First-principles data

r²SCAN+rVV10 gives the band of the antisymmetric N-H stretch of NH2 bonded to Si (one mode per cell) at the reacting site after the step Mo(CO)6 → Mo(CO)5* + CO on β-phase Si₃N₄ (0001) surface with areal densities of 6.0 NH₂/nm² and 6.0 NH/nm² (slab model with a cell area of 1.5 nm²) (remark: not checked against measurements; the product may have lower forms) an IR intensity per cell with the field normal to the surface of 0.5 km/mol.
HSE06 on r²SCAN+rVV10 geometries predicts that a free-standing (010) slab of polar orthorhombic (Pca21) HfO₂ with 2 cation layers (polar axis ∥ c, double-sided H₂O adsorption at 2 per 26 Å² per face) (remark: not checked against measurements; sensitive to the arrangement of H; the k-mesh can miss a band edge) has an ionisation energy (mean of both faces) of 8.04 eV, a mean electron affinity of the two faces of 1.34 eV and a computed energy band gap (counting any surface states) of 6.69 eV.
scalar-relativistic r²SCAN gives the isolated neutral Mg–Ar diatomic system (zero of energy at infinitely separated atoms, lowest electronic state obtained) (remark: not checked against measurements) an interaction potential at an internuclear distance of 2.6 Å of 0.518 eV, an interaction potential at an internuclear distance of 2.8 Å of 0.337 eV, an interaction potential at an internuclear distance of 3 Å of 0.215 eV, an interaction potential at an internuclear distance of 3.25 Å of 0.117 eV, an interaction potential at an internuclear distance of 3.5 Å of 0.059 eV and an interaction potential at an internuclear distance of 3.75 Å of 0.027 eV.
PBE0-D3(BJ)/SMD//B3LYP-D4 with no outer waters predicts that the aqueous half-reaction [RuF3(OH)2(H2O)]⁻ + H⁺ + e⁻ ⇌ [RuF3(OH)(H2O)2]⁻ (remark: the same calculation in ωB97M-V/SMD missed its lab check; the method's mean absolute error on like measurements is 0.38 V) has a standard reduction potential vs. SHE of 0.33 V.
r²SCAN+rVV10//rev-vdW-DF2 gives splitting of CH₃OH* into CH₃* and OH* on the (110) face of molybdenum with preadsorbed fluorine at 10.7 × 10¹⁴ cm⁻² (periodic surface cell of 1.12 square nanometres) (remark: the same calculation in rev-vdW-DF2 missed its lab check on clean surfaces' barriers; the layer rearranges into a lower form than its reference; the layer has a lower arrangement that the search missed; counts from the reactant's rearranged layer; the top may be too high, as its layer is in a higher form than the reactant's) an Ea from the adsorbed reactant of 1.07 eV.
RPBE//r²SCAN+rVV10 gives the reaction O-SiMe2(NMe2)* + H → O-SiMe2* + HNMe2 (ligand's removal by a hydrogen atom; following O-H* + SiMe2(NMe2)2 → O-SiMe2(NMe2)* + HNMe2; the grafted Si is bonded to one O of the surface) on α-cristobalite SiO₂(101) with 4.9 single Si-OH groups per nm² (1.63 nm² simulation cell) (remark: not checked against measurements) an adsorption energy prior to reaction, negative for binding of 0.10 eV and an energy of reaction between isolated reactants and isolated products of -0.43 eV.
PBEsol + dilute-defect thermodynamics gives a native Al interstitial in tetragonal Al₃Zr [I4/mmm] (D0₂₃ structure) (remark: not checked against measurements; a host atom left its site as it relaxed) a low-temperature effective formation energy at exact stoichiometry of 2.36 eV.
transition-state theory on rev-vdW-DF2//r²SCAN+rVV10 predicts that the reaction Mo(CO)6 → Mo(CO)5* + CO at a full inhibitor layer of butylamine (bound by BuNH2 + OH* → C4H10N* + H2O; 3.6 per nm²), less one molecule per cell, on amorphous Al₂O₃ with 7.2 OH/nm² (1.11 nm² surface unit cell, gas-phase pressure of 10 Pa) (remark: not checked against measurements; an unconfirmed saddle; one patch of a glass that a learned potential made; the separated products may be too high; the slab has a lower form; with estimated vibrations) has a log10 of the net turnover frequency in s⁻¹ at 150 °C, neglecting competing reactions of -8.4, a log10 of the net turnover frequency in s⁻¹ at 250 °C, neglecting competing reactions of -6.7 and a log10 of the net turnover frequency in s⁻¹ at 350 °C, neglecting competing reactions of -5.6.
RPBE gives a regular As-As bond near the interface of Al2O3 on As-terminated In0.5Ga0.5As(001) (1.2 Å into the In0.5Ga0.5As from interface 2, the lower As-terminated (001) face of In0.5Ga0.5As against Al2O3, total charge 0, reaction: As-As + H2O → As-OH + H-As) (remark: one path at one site in one model; an end point may not be fully relaxed; the path dips below its start; not checked against measurements) an energy of the reaction-path starting point relative to the neutral site and H₂O at infinite separation of 0.68 eV.
B2GP-PLYP-D3(BJ)//ωB97X-D3(BJ) gives the gas-phase ion-pair formation e⁻ + RuCp(SiH3)(CO) → RuCp(CO)⁺ + SiH3⁻ + e⁻ (remark: not checked against measurements) a minimum energy thermochemically required for the reaction at 0 K of 8.95 eV.
r²SCAN on HSE06 geometries predicts that substitutional Re in Si (charge +1, spin 1, about Td symmetry, nucleus: Re with 4 Si at 2.41 Å, part of the defect and with the most spin) has a net spin within the atom's Voronoi cell of 1.533 electrons.
r²SCAN-D4/SMD//B3LYP-D4 gives the reaction with liquid water that breaks the Ge–N bond in a Ge(OH)₃-NHGe(OH)₃ cluster representing the oxidized surface of germanium nitride (neat H₂O, associative path, 3 added explicit H₂O) (remark: this method missed its lab check) a Gibbs free energy of the reactant complex relative to the separated reactants at 25 °C of -1.2 kJ/mol, a relative Gibbs energy of TS1 (Ge-O formation, 25 °C, separated reactants taken as zero) of 44.8 kJ/mol, a ΔG for forming the first intermediate, an adduct, from the separate reactants at 25 °C of 29.5 kJ/mol, a ΔG(separated reactants → TS2) at 25 °C with 2 H transfers in TS2 of 27.8 kJ/mol, a ΔG(separated reactants → adduct Int2) at 25 °C of -10.1 kJ/mol and a ΔG(TS3, Ge–N cleavage) vs. separated reactants at 25 °C of 6.0 kJ/mol.
rev-vdW-DF2 gives RhCl(PF₃)₂* → RhCl(PF₃)* + PF₃* on NH-precovered Rh(111) (3.8 NH/nm²) (periodic surface cell of 1.57 square nanometres) a length of the breaking Rh-P bond in the transition state of 2.67 angstrom, an absolute value of the transition-state imaginary frequency, frozen slab of 69 cm⁻¹, a transition-state net Bader charge of the adsorbate of -0.50 e and a ZPE correction to Ea,fwd of -0.02 eV.
r²SCAN+rVV10 gives Sc-doped monoclinic ZrO₂ (P21/c) with Sc on 6.25% of cation sites and charge-compensating vacancies on 1.56% of O sites (coherent with the (001) plane of the polar phase at +3% biaxial strain, in its own most stable orientation, one SQS supercell (Zr₃₀Sc₂O₆₃)) (remark: not checked against measurements) a pseudocubic lattice parameter, shortest axis of 5.114 angstrom, a pseudocubic lattice parameter bpc, with apc ≤ bpc ≤ cpc of 5.212 angstrom and a longest pseudocubic lattice parameter of 5.418 angstrom.
r²SCAN+rVV10 predicts that m-ZrO₂ (P21/c) (εxx = εyy = -2% referred to the polar phase's (011) plane, this phase's own lowest-energy orientation) has a ρ of 5.726 g/cc and an effective frequency of the polar lattice vibrations of 328 cm⁻¹.
DFT-LDA gives tetragonal (P42/nmc) Hf0.5Zr0.5O2 with Ca on 9.38% of the cation sites and compensating vacancies on 4.69% of the O sites (stress-free, one quasi-random Zr15Hf14Ca3O61 cell) (remark: the same calculation in r2SCAN+rVV10 missed its lab check; the tetragonal cell is distorted, and is tetragonal only on average; nearer to cubic than to tetragonal) an εr^S (static, mean) of 26.0, a lowest principal static κ at fixed strain of 23.3, an intermediate principal value of the clamped static dielectric tensor of 25.6 and a largest principal static dielectric constant at fixed strain of 29.2.
HSE06 hybrid DFT gives interstitial W in GaN (total magnetic moment 1 μB for q = +5 and 0 μB for q = +4) (remark: an unsure charge correction) a mass-weighted atomic displacement between the relaxed +5 and +4 charge states of 1.77 amu^½ Å and a maximum ionic displacement between the +5 and +4 charge states of 0.11 angstrom.
LAK gives Y on the Al site of an amorphous Al₂O₃ film stacked between Mo(110) electrodes (at interface 1, 2.7 Å from the electrode's outer plane, bonded to 4 O, 8.9×10¹³ per cm²) (remark: one site in one model; includes a wider rearrangement of the stack; another form of the defect shifts it differently; only its sign was checked against measurements) a shift in electron barrier height (positive if the EWF increases) of 0.34 eV.
rev-vdW-DF2 gives IrBr3 [C2/m] (remark: has imaginary modes) a volume of 26.8 Å³ per atom. In experiments on IrBr3 (C2/m), the volume is 25.96 Å³/atom (diffraction).
harmonic transition-state theory on optB88-vdW//rev-vdW-DF2 gives the reaction Ti(CH3)2Cp2* → Ti(cyclo[CCHCHCHCH])(CH3)2(Cp)* + H* on Si-terminated TiSi(210) (axes b < c < a) (remark: the same calculation in rev-vdW-DF2 missed its lab check on barriers) a log10 of the forward rate coefficient in s⁻¹ at 200 °C of 1.4, a log10 of the forward rate coefficient in s⁻¹ at 300 °C of 3.4, a log10 of the forward rate coefficient in s⁻¹ at 400 °C of 4.8, a log10 of the backward rate constant in site⁻¹ s⁻¹ at 300 °C and unit coverages of -0.1 and a log10 of the probability of reaction per surface impingement from the gas at 300 °C of -4.4.
r2SCAN meta-GGA gives C at the coincidence interface of Ir(111) with N-terminated wurtzite AlN(000-1) (most stable interstitial site, one solute atom per 0.77 nm², matched at 4:3 surface cells, rotated by 30°, AlN strained by 1% and 1%) (remark: not checked against measurements; an idealized interface, with no sites tried inside the AlN) an E_seg relative to an interstitial site in bulk Ir (negative if bound) of -1.71 eV.
r2SCAN meta-GGA predicts that tetragonal (P42/nmc) HfO2 with Gd on 6.25% of the cation sites and compensating vacancies on 1.56% of the O sites (clamped to the polar phase's (001) plane at -1% biaxial strain, in its own lowest orientation, one quasi-random Hf30Gd2O63 cell) (remark: the same calculation in r2SCAN+rVV10 missed its lab check; the tetragonal cell is distorted, and is tetragonal only on average; functionals disagree widely) has an εr^S (static, mean) of 26.3, a zero-frequency out-of-plane permittivity, strain-clamped, with in-plane fourfold axis of 28.1, a lowest principal static κ at fixed strain of 20.0, an intermediate principal value of the clamped static dielectric tensor of 26.0 and a largest principal static dielectric constant at fixed strain of 32.9.
scalar-relativistic ωB97M-V gives the isolated neutral La–Lu diatomic system (zero of energy at infinitely separated atoms, lowest electronic state obtained) (remark: not checked against measurements) an interaction potential at an internuclear distance of 2.6 Å of -1.099 eV.
r²SCAN+rVV10 predicts that OH adsorbed on bare Pd(111) (coverage 0.95 per nm², intact) has a min. d(O–Pd), adsorbate O to surface Pd of 2.14 angstrom and a largest O-H bond length change, adsorbed minus free molecule of -0.010 angstrom.